According to r²SCAN, Pb2Tm2Te3S2 [R-3m] has a formation energy of -1.38 eV per atom.
According to r²SCAN, CuBe3GaTe5 [P1] has a net magnetic moment of 0.00 μB per atom.
At the GGA-PBE level, Rb2CO3 [C2/c] shows a volume of 19.0 Å³ per atom. Experiment gives Rb2CO3 (P21/c) a volume of 17.98 Å³/atom (diffraction).
At the GGA-PBE level, Heusler Co2FeIn [Fm-3m] shows a density of 8.97 g/cm³, an energy above competing phases of 118 meV/atom, a cohesive energy of 4.24 eV/atom and a states at Fermi level of 0.36 per eV per atom.
At the GW (G0W0 from HSE06) level, Cs2AuSb [Cmcm] (start: HSE06) shows a theoretical band gap of 2.23 eV.
At the r²SCAN level, TlRuO3 [Pm-3m] shows a formation energy of -0.89 eV per atom.
According to r²SCAN, Li5Cu9Al2Si4 [P3m1] has a net magnetic moment of 0.00 μB per atom.
According to r²SCAN+U+rVV10, SrFeScO4 [Pmn21] has a net magnetic moment of 0.00 μB per atom.
At the r²SCAN level, LuNi5P3 [Cmcm] shows a net magnetic moment of 0.00 μB per atom.
According to r²SCAN+rVV10, ZnAl2Te4 [I-4] has a density of 4.91 g/cm³, an energy above competing phases of -24 meV/atom and a cohesive energy of 3.29 eV/atom. Measurements on it find a density of 4.95 g/cm³ (defect chalcopyrite, structure assignment uncertain).
According to r²SCAN+U, MnCrGeO6 [Pna21] has a net magnetic moment of 0.56 μB per atom.
At the r²SCAN+rVV10 level, CdO [P63/mmc] shows a net magnetic moment of 0.00 μB per atom.
At the r²SCAN+U+rVV10 level, V2MoCl7 [C2/m] shows a formation energy of -1.42 eV per atom.
At the r²SCAN level, CmF4 [Imma] shows a formation energy of -3.42 eV per atom.
At the r²SCAN level, PdCrS2 [R-3m] shows a density of 5.28 g/cm³, a cohesive energy of 4.02 eV/atom and a states at Fermi level of 0.476 per eV per atom.
At the r²SCAN+D4 level, P3N3Br6 [R3m] shows a lattice energy of 83.1 kJ/mol and a lattice energy without the dispersion term of 27.1 kJ/mol.
At the r²SCAN level, Ba3GaSnH5 [R3m] shows a formation energy of -0.60 eV per atom.
At the the learned potential PET-MAD, at its own relaxed structure and not DFT's level, Ir4InS2 [R-3m] shows a volume, as a learned potential alone relaxes it of 16.01 Å³ per atom, a formation energy, as a learned potential alone relaxes it of -0.107 eV per atom and an energy above rivals, as a learned potential alone relaxes it of 238 meV per atom.
According to r²SCANh, LiYSe2 [R-3m] has a theoretical least direct gap of 3.74 eV, a density of 4.55 g/cm³ and an energy above competing phases of -49 meV/atom.
At the r²SCAN level, Ra(N3)2 [C2/c] shows a net magnetic moment of 0.00 μB per atom.
At the GGA-PBE level, CsLaTiO4 [P4/nmm] shows a formation energy of -2.90 eV per atom.
According to r²SCAN+rVV10, CaBeSi [P63/mmc] has a net magnetic moment of 0.00 μB per atom.
According to GGA-PBE, ZrBe2 [Fd-3m] has a shear modulus of 64 GPa and a Young's modulus of 161 GPa.
At the r²SCAN level, Ba2Ca2Fe4O9 [I4/mmm] shows a density of 5.33 g/cm³ and a cohesive energy of 5.40 eV/atom.